tetragonal Al4GaP2As3 (space group #119) by PET-MAD-S 1.6 (machine-learned potential) -> lowest optical phonon at the zone centre (negative if imaginary) 75.74 cm⁻¹
Co2FeSi (space group Fm-3m) by r²SCAN+SOC -> magnetic moment 1.5 μB/atom [experimental value: saturation moment per atom 1.5 μB (Heusler L2_1, low temperature magnetometry)]
LaLuNb2O8 (space group Cm), +2% biaxial strain in the (001) plane by DFT (r2SCAN) -> volume 14 Å³/atom
cubic IrRuTiMg (space group #216) by DFT (LDA) -> density of states within about 0.2 eV of the Fermi level 0.694 states/eV per atom, mean Fermi velocity 4.447 10⁵ m/s, shear modulus (Hill average) 93.15 GPa, Young's modulus (Hill average) 244.2 GPa, elastic constant C11 333.0 GPa, elastic constant C12 156.2 GPa
orthorhombic Al3PtLa2CaGe2 (space group #38) by DFT (r2SCAN) -> volume 22 Å³/atom
Cu2SiSe3 (space group Imm2), at 1 GPa by DFT-PBEsol (remark: without LO-TO splitting) -> highest zone-center phonon 421 cm-1
rhombohedral In2Zn3Te2 (space group #166) by DFT (LDA) (remark: doubtful: it includes the strain energy of another functional's geometry) -> formation energy 0.1 eV/atom
Ca2MoSeO8 (space group I-4) by PBE0 (remark: doubtful: it includes the strain energy of another functional's geometry) -> energy of mixing from CaMoO4 and CaSeO4 in the I41/a structure -2.051 meV/atom
monoclinic V6C5 (space group C2/m) by DFT-PBEsol -> bulk modulus 255 GPa
monoclinic CdSbO2F (space group #11), biaxial ε_∥ = -0.5%, (100) plane by HSE06+D3(BJ) -> calculated band gap 3.1 eV
Rb2Li2CaZnSe4 (space group C222) by DFT (r2SCAN) -> volume 28 Å³/atom
tetragonal AuCuZr8Hf2 (space group #139) by hybrid DFT (HSE06) -> formation energy -0.1 eV/atom